## AlBP2 in P-6m2, at a pressure of 1.5 GPa
PBE+D3(BJ) results
ΔV/V_0: -7.547 %

## NbN in P6_3mc
DFT-r2SCAN results
N(E) within ~0.2 eV of E_F: 0.255 states/eV per atom
mean magnitude of the group velocity on the Fermi surface: 3.239 10⁵ m/s
E − E(WC-type): 432.8 meV per atom

## SnO in Cmc2_1, at a pressure of 2 GPa
SCAN results
orientationally averaged effective hole mass (harmonic average): 0.877 m₀

## defect chalcopyrite ZnGa2Se4 in I-4, +1% biaxial strain in the (001) plane
DFT-PBE results
orientationally averaged effective hole mass (harmonic average): 0.305 m₀

## BaCd2P2 in P-3m1, biaxial ε_∥ = +1.6%, (0001) plane
DFT (LDA) results
orientationally averaged effective hole mass (harmonic average): 0.166 m₀
strain energy: 4.734 meV per atom
direction-averaged in-plane stress σ_ip (positive for tension): 2.003 GPa

## Cu2FeSnS4 in Fmm2, +0.5% uniaxial strain along [100]
PBE0 results
theoretical E_gap: 1.91 eV
expt.: unstrained Cu2FeSnS4 (I-42m): band gap = 1.3 eV

## HfC in P6_3mc
DFT-PBEsol results
mass density: 11.04 g/cc
mean NN distance: 2.182 angstrom
a-axis lattice constant: 3.781 angstrom
unit-cell edge length c: 9.253 angstrom
mean Hf-site bond distance (CN = 4): 2.208 angstrom
expt.: HfC (cubic, Fm-3m): density = 12.76 g/cm³ (theoretical (fully dense))

## HfWO5 in Pm
DFT-r2SCAN results
formation energy from the elements: -2.85 eV atom⁻¹

## BePTe3, sheet
revPBE results
EA: 4.48 eV

## TaNbCN in P3m1
DFT-r2SCAN results
formation energy from the elements: -0.47 eV atom⁻¹

## ZrSSe, sheet
DFT-r2SCAN results
remark: doubtful
valence band maximum below the vacuum level: 6.20 eV

## antifluorite Rb2Se in Fm-3m, biaxial ε_∥ = +2.4%, (110) plane
PBE+D3(BJ) results
volume per atom: 44.0 Å³/atom
expt.: unstrained Rb2Se (Fm-3m): volume = 42.97 Å³/atom (diffraction)